AlB3N4 [Imm2] (under 3 GPa pressure) was studied in GFN1-xTB (tight binding), where its volume equals 9.9 Å³/atom.
ordered Mo0.375W0.625N [C2/m] was studied in PET-OMat-S (machine-learned potential) (remark: doubtful: the cells may differ in a second way, such as a distortion that only some of them made, so their differences needn't come from the stated change), where its shear modulus (Hill average) equals 224.8 GPa, its Young's modulus (Hill average) equals 557.0 GPa, its energy relative to the Cm order equals 8.810 meV/atom, its Poisson's ratio (Hill average) equals 0.239, its longitudinal speed of sound in a polycrystal equals 6.966 km/s and its transverse speed of sound in a polycrystal equals 4.080 km/s.
Ga3V3N8 [Pm] (under uniaxial strain of +3% in the [001] direction, other dimensions fixed) was studied in PBE, where its calculated smallest direct gap equals 0.928 eV.
LuAg2GaO4 [P-1] (ordered P-1 structure) was studied in PBE, where its hole mass (harmonic mean over directions) equals 1.384 m_e and its energy relative to the C2/m order equals -11.11 meV/atom.
Within PBE, Li2GeO3 [Cmc21] (+0.5% biaxial strain in the (010) plane) is found to have a longest distance from O to its first shell of neighbours of 1.972 Å and a strain normal to the (010) plane of -0.347 %.
ordered W0.5Mo0.5S2 [Pmma] was studied in HSE06, where its calculated smallest direct gap equals 2.047 eV. As measured, W0.5Mo0.5S2 (alloy, P63/mmc) has a smallest direct gap of 1.86 eV (300 K, A exciton transition energy, exciton binding not added).
beta-NaS (biaxially strained by +2% in the (0001) plane) was studied in PBE+D3(BJ), where its calculated band gap equals 1.35 eV.
Within r2SCAN+rVV10, a 2D slab of Hf2TiSe6 (uniaxial strain of +2% parallel to the shortest primitive vector) is found to have an electron affinity of 5.36 eV.
Mo3Si5C8 [P3m1] (biaxially strained by +2% in the (10-10) plane) was studied in LDA, where its density of states within about 0.4 eV of the Fermi level equals 0.394 states/eV per atom, its energy relative to the unstrained cell equals 10.96 meV/atom and its mean in-plane stress, positive in tension equals 8.776 GPa.
Within PBEsol, HfZrSe4 [R-3m] (-0.5% biaxial strain in the (0001) plane) is found to have a volume of 20.9 Å³/atom.
CdCoSe2 [Cm] was studied in rev-vdW-DF2+U, where its net moment equals 0.00 μB/atom.
Within PBE, Nb2CrN3 [P-6m2] (under 4 GPa pressure) (remark: doubtful) is found to have a density of states within about 0.2 eV of the Fermi level of 0.462 states/eV per atom.
ScTaO4 [P-4m2] (under 4.5 GPa pressure) was studied in LDA, where its volume equals 9.9 Å³/atom.
A sheet of Bi2InSbTe6 (+0.5% biaxial strain in its plane) was studied in PBE (remark: doubtful), where its ionization energy equals 5.28 eV.
ordered MoSe1.5Te0.5 [P3m1] (P3m1 chemical order, 6% hetero-pairs) was studied in PET-OMat-S+D3(BJ) (machine-learned potential), where its volume equals 20.8 Å³/atom.
RuTe2 [Pa-3] was studied in PBEsol, where its calculated band gap equals 0.00 eV. Experimentally, it has a band gap of 0.39 eV (single crystal, optical absorption).
Within PBEsol, AgCuGa2Se4 [I-4] (under 6 GPa pressure) is found to have a change in volume of -7.208 %.
Within PW91, ordered Na0.5Li0.5NbO3 [R3] is found to have a calculated band gap of 3.23 eV.
Within r2SCAN+rVV10, MoVS2Se2 [P3m1] is found to have a net moment of 0.16 μB/atom.
Within GFN1-xTB (tight binding), lonsdaleite (C) [P63/mmc] (at 4 GPa) is found to have a volume of 5.5 Å³/atom. When C (P63/mmc) at ambient pressure is measured, the volume is 5.56 Å³/atom (diffraction).
Within PBEsol, CuGa2GeN4 [P-6m2] (on the lattice of CuGa2SiN4) is found to have a density of states within about 0.2 eV of the Fermi level of 0.140 states/eV per atom.
cubic PbZrO3 [Pm-3m] was studied in TPSS (remark: doubtful), where its hole mass (harmonic mean over directions) equals 1.581 m_e.
Within PBE, Li2SbNbO6 [R3] is found to have a density of 5.016 g/cm³, a mean distance to the nearest neighbour of 1.977 Å, a lattice constant a of 5.188 Å, a lattice constant c of 13.83 Å and a mean distance from the Sb site to its 6 nearest neighbours of 2.012 Å.
Ni3Fe [R-3m] (uniaxial strain ∥ [11-20]: +2%) was studied in PBEsol, where its net moment equals 1.07 μB/atom. In the lab, unstrained Ni3Fe (Cu3Au type, Pm-3m) shows a saturation moment per atom of 1.2 μB (0 K, ordered state).